Calculated properties

formula  symmetry  system  method  remark  result  experiment
ScInAl2O6  #8  -  PBEsol  -  average volume per atom 12 Å³/atom  -
HfZrTiCN2  #38  -  revTPSS  doubtful: the k-mesh, or the interpolation on it, may be too coarse  density of states N(E) averaged over approximately EF ± 0.4 eV 0.294 states/eV per atom  -
HfGeTe4(110)  #36  3.8 Å film  r2SCAN  -  theoretical energy band gap 1.5 eV  bulk HfGeTe4 (Cmc21): optical gap = 0.6 eV (assuming an indirect gap, at room temperature, from a Tauc plot of absorption)
YAl2N3  #36  -  PBE  -  theoretical energy band gap 2.3 eV  -